DFT results

* TeSe3O8 [Pm, #6]: rev-vdW-DF2 average volume per atom 14.4 Å^3/atom
* Ni3AuSn2 [P6/mmm], P6/mmm order with 33% unlike pairs: MACE-MPA-0 (machine-learned potential) average volume per atom 16.9 Å^3/atom
* LaZr2Ir2 [I4/mmm, #139]: BEEF-vdW average volume per atom 23.2 Å^3/atom
* InAl5As4P2 [P3m1, #156], at a pressure of 2 GPa: DFT-PBEsol average volume per atom 22.3 Å^3/atom
* Na2SrSiSe4 [I-42m]: DFT-PBEsol average volume per atom 26.4 Å^3/atom
* TiCuB [P-3m1, #164], under biaxial strain of -3% in the (0001) plane: DFT-PBEsol average volume per atom 11.0 Å^3/atom
* orthorhombic CsPbBr3 [Pnma]: PET-OMat-S (machine-learned potential) average volume per atom 40.5 Å^3/atom [experiment: volume 39.83 Å³/atom (diffraction)]
* CuHg2InS4 [Cm]: DFT-PBEsol average volume per atom 23.0 Å^3/atom
* Cl [Cmce, #64]: DFT (LDA) (remark: doubtful: it relaxed to a cell whose proportions differ from the given one's by over 8%) average volume per atom 22.4 Å^3/atom [experiment: volume 29.05 Å³/atom (diffraction)]
* Cs2SnBrCl3I2 [Cm]: DFT-PBEsol average volume per atom 36.4 Å^3/atom
* Ti2Ag [I4/mmm, #139], [100] axis strained uniaxially by +0.75%: SevenNet-l3i5 (machine-learned potential) average volume per atom 17.4 Å^3/atom
* C4H6O4 [P21/c, #14]: r2SCAN+D3(BJ) average volume per atom 9.1 Å^3/atom [experiment: volume 9.49 Å³/atom (100 K, diffraction)]
* BaCuPSe4 [I-4, #82]: DFT-PBEsol average volume per atom 28.8 Å^3/atom
* 1T''-VTe2: r2SCAN+D3(BJ) average volume per atom 24.3 Å^3/atom
* LaPd [P63/mmc, #194]: HSE12s+SOC average volume per atom 27.2 Å^3/atom
* V2MoS4Se2 [P3m1]: rev-vdW-DF2 average volume per atom 18.7 Å^3/atom
* AgZn5 [Cmmm, #65], under biaxial strain of -2.4% in the (001) plane: PET-OMat-S (machine-learned potential) average volume per atom 15.2 Å^3/atom
* BaScAuTe3 [Cmcm, #63]: DFT-PBEsol average volume per atom 29.1 Å^3/atom
* Mg2PbGeO4 [Cm, #8]: MACE-MPA-0 (machine-learned potential) (remark: doubtful: it relaxed to a cell whose proportions differ from the given one's by over 8%) average volume per atom 15.1 Å^3/atom
* ZnPbP2 [Aem2, #39]: PET-OMat-S (machine-learned potential) average volume per atom 24.6 Å^3/atom
* TiSnPtS6 [P3m1, #156]: rev-vdW-DF2 average volume per atom 20.3 Å^3/atom
* SrZrO3 [R3c, #161]: rigid-ion Morse (force field) (remark: doubtful) average volume per atom 14.1 Å^3/atom [experiment: SrZrO3 (Pnma): volume 13.79 Å³/atom (diffraction)]
* HfZr2S5Te [P1, #1], under biaxial strain of +1% in the (001) plane: CHGNet 0.3.0+D3(BJ) (machine-learned potential) average volume per atom 23.6 Å^3/atom
* ScRhSnAl4 [P4/mmm, #123], under biaxial strain of -1% in the (100) plane: DFT-PBEsol average volume per atom 17.4 Å^3/atom
* BaCoC2O6 [R-3m, #166]: DFT-r2SCAN average volume per atom 12.2 Å^3/atom
* C16H10O4S10 [P-1, #2], at a pressure of 2 GPa: rVV10 (remark: doubtful: the cell isn't fully relaxed) average volume per atom 11.9 Å^3/atom [experiment: C16H10O4S10 (P-1) at ambient pressure: volume 13.41 Å³/atom (110 K, diffraction)]
* CdZn7O8 [P3m1]: MACE-MPA-0 (machine-learned potential) average volume per atom 12.9 Å^3/atom
* TaPd6Zn [P4/mmm, #123]: r2SCAN+SOC average volume per atom 14.9 Å^3/atom
* InGa3Sb2As2 [P3m1, #156]: SG4 average volume per atom 26.9 Å^3/atom
* PtPd7 [Cmmm, #65], [001] axis strained uniaxially by -1.5%: DFT-PBEsol average volume per atom 14.5 Å^3/atom
* BiZnPTe [R-3m, #166], under biaxial strain of +0.5% in the (0001) plane: PET-OMat-S+D3(BJ) (machine-learned potential) average volume per atom 25.2 Å^3/atom
* Al4Pb [P-3m1]: MACE-MPA-0 (machine-learned potential) average volume per atom 20.6 Å^3/atom